Calculated properties

With PBEsol, we obtain for rhombohedral In4AlP2As3 (No. 160) a calculated smallest valence-to-conduction band gap at the same k-point of 0.267 eV.

Calculations on monoclinic In2GaAlAs3P (No. 8) (-2% (001) biaxial strain) with PBEsol yield an E_strain of 7.151 meV per atom and a mean biaxial stress (tension positive) of -2.367 GPa.

Calculations on wurtzite BP (P63mc) (+1.6% uniaxial strain along [11-20]) with r2SCAN yield a volume of 11.8 Å³/atom. In the lab, unstrained BP (F-43m) shows a volume of 11.68 Å³/atom (diffraction).

With PBEsol, we obtain for tetragonal Ta2AuMg (No. 123) a Debye temperature Θ_D from the average sound velocity of 223.3 K.

Calculations on hexagonal Ti3ZnAl3Si2 (No. 189) with PET-OMat-S (machine-learned potential) yield a volume of 15.3 Å³/atom.

With HSE06, we obtain for cubic ZrAgCu4 (No. 216) (remark: without LO-TO splitting) a highest optical phonon frequency at Γ of 309 cm^-1.

Calculations on orthorhombic Al6P5As (No. 21) with r2SCAN yield an electron band mass of 0.32 m_0.

With r2SCAN, we obtain for rhombohedral Mg2Mn5STe6 (No. 160) (same cell size and shape as Mg2Zn5STe6) a lowest zone-center optical phonon frequency (negative if imaginary) of 14.64 cm^-1.

With LDA, we obtain for monoclinic Sn3Se2Te (No. 15) a volume of 27.7 Å³/atom.

Calculations on tetragonal LaYCu2 (No. 123) with PBEsol yield an elastic constant C33 of 101.2 GPa, an elastic constant C44 of 25.73 GPa, an intraband plasma frequency ω_p (isotropic average) of 5.043 eV, an intraband plasma frequency ω_p (E ∥ ab) of 5.362 eV, a bare c-axis plasma frequency ω_p,c of 4.335 eV and a product of resistivity and electron mean free path, averaged over directions of 10.77 10⁻¹⁶ Ω m².

Calculations on Ti2VNi (P4/mmm) with PBEsol yield an elastic constant C13 of 126.3 GPa, an elastic constant C33 of 223.6 GPa, an elastic constant C44 of 71.48 GPa, an intraband plasma frequency ω_p (isotropic average) of 5.059 eV, an intraband plasma frequency ω_p (E ∥ ab) of 5.448 eV and a bare c-axis plasma frequency ω_p,c of 4.173 eV.

With PET-MAD-S 1.6+D3(BJ) (machine-learned potential), we obtain for monoclinic tricalcium tungstate (No. 12) a volume of 12.9 Å³/atom. Experiment gives Ca3WO6 (P21/c) a volume of 12.91 Å³/atom (diffraction).

With PET-OMat-S (machine-learned potential), we obtain for Ca2PdPt3 (R-3m) a Debye temperature Θ_D from the average sound velocity of 260.5 K.

With PBEsol, we obtain for rhombohedral Cd5SSeTe3 (No. 160) (-0.8% axial strain in the [0001] direction) (remark: without LO-TO splitting) a highest optical phonon frequency at Γ of 270 cm^-1.

With HSE12+SOC, we obtain for orthorhombic W2MoAl (No. 40) a calculated bandgap energy of 0.00 eV.

Calculations on In5As4Sb (I-4m2) (+2.4% uniaxial strain along [001], other dimensions held) with SOGGA yield an E_strain of 3.848 meV per atom and a longitudinal stress in uniaxial tension (+) or compression (−) of 1.758 GPa.

Calculations on monoclinic Sc2LaBiO6 (No. 9) with PBEsol yield a bulk modulus K of 115 GPa.

Calculations on cubic GaB3N4 (No. 215) with r2SCAN yield an orientationally averaged effective hole mass (harmonic average) of 0.641 m_0, a Voigt–Reuss–Hill shear modulus of 246.1 GPa, an aggregate Young's modulus Y (VRH) of 587.5 GPa, a maximum phonon frequency at Γ (simulation cell) of 1035 cm^-1, an energy of mixing ΔE_mix (reference states: BN and GaN, both in space group F-43m) of 347.3 meV per atom and a VRH Poisson's ratio of 0.194.

Calculations on Ga3Sn (Pm-3m) with PBEsol yield an intraband plasma frequency ω_p (isotropic average) of 11.46 eV and a product of resistivity and electron mean free path, averaged over directions of 5.825 10⁻¹⁶ Ω m².

Calculations on orthorhombic BaCaIr2Ge6 (No. 38) with r2SCAN yield a calculated bandgap energy of 0.00 eV.

Calculations on monoclinic Sn4SSe2Te (No. 12) (same cell size and shape as Pb4SSe2Te) with r2SCAN (remark: without LO-TO splitting) yield a highest optical phonon frequency at Γ of 147 cm^-1.

With HISS, we obtain for monoclinic Hg4O2TeS (No. 8) an average DOS within approximately ±0.4 eV of the Fermi level of 0.066 states/eV per atom.

Calculations on monoclinic Pb3Se2Te (No. 15) with PBEsol yield a calculated smallest valence-to-conduction band gap at the same k-point of 0.320 eV.

With r²SCAN+D3(BJ), we obtain for HfZr2S2Se2Te2 (Cm) (+2.4% biaxial strain in the (001) plane) a lattice parameter a of 15.26 Å, a unit-cell parameter b of 3.869 Å, a c-axis lattice parameter of 8.907 Å, a calculated density of 5.543 g/cm³, a mean NN distance of 2.660 Å and a shortest bond length from S to its first coordination sphere of 2.492 Å.

With PBEsol, we obtain for tetragonal Pb2SeTe (No. 129) (+1.6% (001) biaxial strain) an E_strain of 6.445 meV per atom and a mean biaxial stress (tension positive) of 1.988 GPa.

Calculations on hexagonal CuIn (No. 194) (+1.5% axial strain in the [1-100] direction) with r²SCAN+D3(BJ) yield an average DOS within approximately ±0.2 eV of the Fermi level of 0.418 states/eV per atom, a mean carrier speed at the Fermi energy of 10.58 10⁵ m/s, an E_strain of 0.588 meV per atom and a longitudinal stress in uniaxial tension (+) or compression (−) of 0.599 GPa.

Calculations on orthorhombic CsAuS (No. 63) with PBEsol+D3(BJ) (remark: without LO-TO splitting) yield a highest optical phonon frequency at Γ of 340 cm^-1.

Calculations on trigonal NbSi3C4 (No. 156) with MACE-MPA-0 (machine-learned potential) (remark: without LO-TO splitting) yield a highest optical phonon frequency at Γ of 787 cm^-1.

Calculations on ScGa2N3 (Imm2) (on the lattice of ScIn2N3) with PBEsol yield a calculated smallest valence-to-conduction band gap at the same k-point of 1.577 eV.

Calculations on monoclinic magnesium orthostannate (No. 12) with r2SCAN (remark: without LO-TO splitting) yield a highest optical phonon frequency at Γ of 708 cm^-1.

Calculations on trigonal KLiZnTe2 (No. 156) with r2SCAN yield a calculated density of 4.135 g/cm³, a mean NN distance of 2.833 Å, a lattice parameter a of 4.526 Å, a c-axis lattice parameter of 8.301 Å and an average distance from the K site to its 9 nearest neighbors of 3.666 Å.

With SevenNet-l3i5 (machine-learned potential), we obtain for monoclinic BaSrBi2S5 (No. 8) (shear strain of +1.2% between the [100] and [010] directions) an E_strain of 0.279 meV per atom and a tangential stress of 0.249 GPa.